| compound | symmetry | system | measured | theory | remark | result |
|---|---|---|---|---|---|---|
| YScNi2Al4 | Amm2 | - | - | MACE-MPA-0 (machine-learned potential) | - | lowest ω_opt(Γ) (< 0 if imaginary) 125.7 1/cm |
| LaAuSe2 | C2/m | -3% biaxial strain in the (001) plane | - | r2SCAN+D3(BJ) | doubtful | average high-frequency dielectric constant 7.687; long-wavelength index of refraction (isotropic average) 2.773 |
| Au2Cd3 | R-3m | - | - | r²SCAN | doubtful | lattice constant c 35.76 Å |
| rhombohedral Al4C3 | R-3m | -2% biaxial strain in the (10-10) plane | - | PET-OMAD-S (machine-learned potential) | - | direction-averaged lattice contribution to the thermal conductivity at 300 K 23.29 W/mK; lattice contribution to the thermal conductivity normal to the c axis at 300 K 25.84 W/mK; c-axis lattice thermal conductivity at 300 K 18.20 W/mK; isotropic average of the lattice thermal conductivity tensor at 300 K in the absence of isotopic disorder 23.35 W/mK |
| In7AlAs8 | R3m | - | - | PET-MAD-S 1.6+D3(BJ) (machine-learned potential) | - | ΔEf -0.4 eV/atom |
| CaIn2SnO6 | R3 | - | - | r2SCAN+D3(BJ) | - | effective mass of electrons 0.26 m0 |
| WZ AlAs | - | +1.2% uniaxial strain along [0001] | unstrained AlAs (F-43m): volume 22.67 Å³/atom (diffraction) | GFN1-xTB (tight binding) | - | cell volume per atom 22 A^3/atom |
| Hf4NiGa | I422 | - | - | r²SCAN | - | ΔEf -0.3 eV/atom |
| Mg2In | Pmmn | - | - | AM05+SOC | doubtful: it includes the strain energy of another functional's geometry | ΔEf -0.1 eV/atom |
| RbMgTeI | P3m1 | - | - | DFT-LDA | - | cell volume per atom 37 A^3/atom |
| Rb2Cd2F4BrCl | I4mm | at 2 GPa | - | GGA-PBEsol | - | a-axis lattice constant 6.243 Å; lattice constant c 10.69 Å; ρ 4.678 g/cm^3; mean NN distance 2.404 Å; distance from fluorine to the closest atom in its first coordination shell 2.220 Å; longest F–X distance (X = first-shell neighbor) 2.228 Å |
| Ti2Au | I4/mmm | - | - | r²SCAN | - | in-plane ρλ product 18.99 10⁻¹⁶ Ω m²; ρλ figure of merit for c-axis transport 16.20 10⁻¹⁶ Ω m² |
| TlSiTe3 | C2/m | - | - | r2SCAN+rVV10 | - | cell volume per atom 32 A^3/atom |
| Li2ClBr | I-42d | - | - | r2SCAN+D3(BJ)-ATM | - | cell volume per atom 22 A^3/atom |
| SrHfNiAs2 | I-4m2 | - | - | vdW-DF-cx | - | lowest ω_opt(Γ) (< 0 if imaginary) 81.88 1/cm |
| Na4H2O2BrCl | Pm | -1% uniaxial strain along [010] | - | HSE | - | longest O–X distance (X = first-shell neighbor) 0.961 Å; mean transverse normal strain 0.309 % |
| Cs2K2BeSb2 | R-3m | - | - | GGA-PBEsol | without LO-TO splitting | highest Γ-point phonon frequency 710 1/cm |
| ScAlGa | Cmcm | on the lattice of ScAlSi | - | GGA-PBEsol | - | bulk resistivity at room temperature 23 μΩ cm |
| RbPbIrH6 | F-43m | - | - | LC-ωPBE | doubtful: the cell is unstable against strain in DFT | C11 64.29 GPa; C12 27.41 GPa; C44 -100.8 GPa |
| Cu2VTeS3 | Cm | -0.75% biaxial strain in the (001) plane | - | r2SCAN+D3(BJ) | - | a-axis lattice constant 7.479 Å; length of lattice vector b 7.790 Å; lattice constant c 5.207 Å; ρ 4.412 g/cm^3; mean NN distance 2.239 Å; distance from tellurium to the closest atom in its first coordination shell 2.538 Å |
| Y2ScInN4 | P4/mmm | +1.5% biaxial strain in the (001) plane | - | HSEsol | - | calculated bandgap energy 0.4 eV |
| K2MgH3F | Immm | +2% biaxial strain in the (001) plane | - | r2SCAN+D3(BJ) | - | strain energy Es 2.767 meV atom⁻¹; average in-plane stress (tensile positive) 1.406 GPa |
| Ag2ZnPbS4 | I-4 | - | - | SOGGA | - | cell volume per atom 23 A^3/atom |
| HgBe3S3Se | R3m | +1% uniaxial strain along [11-20] | - | r²SCAN | - | a-axis lattice constant 3.642 Å; lattice constant c 36.74 Å; ρ 4.722 g/cm^3; mean NN distance 2.147 Å; distance from sulfur to the closest atom in its first coordination shell 2.058 Å; longest S–X distance (X = first-shell neighbor) 2.222 Å |
| PtS2 | P63mc | - | PtS2 (P-3m1): band gap 0.95 eV (layer-type structure) | HSE06+D3(BJ) | - | calculated bandgap energy 1.5 eV |
| hcp Fe | P63/mmc | - | - | vdW-DF3-opt1 | - | mean density of states in a window of roughly ±0.2 eV centred on EF 1.174 states/eV per atom; average Fermi velocity 3.722 10⁵ m/s |
| MgZrAuPd | F-43m | - | - | PBEsol+SOC | - | cell volume per atom 18 A^3/atom |
| KSnBrI2 | P21/m | - | - | DD-RSH-CAM | - | calculated bandgap energy 3.5 eV |
| TaWMoAs3 | R3 | - | - | r2SCAN+D3(BJ)-ATM | - | cell volume per atom 16 A^3/atom |
| Al5AsSb4 | R3m | at 3 GPa | - | r2SCAN+D3(BJ) | - | cell volume per atom 26 A^3/atom |
| Cd4HgSSe4 | R3m | -0.8% biaxial strain in the (0001) plane | - | HSE | - | calculated bandgap energy 1.0 eV |
| LiLu2AuO2Te2 | P-4m2 | - | - | DFT-LDA | - | effective mass of electrons 0.75 m0 |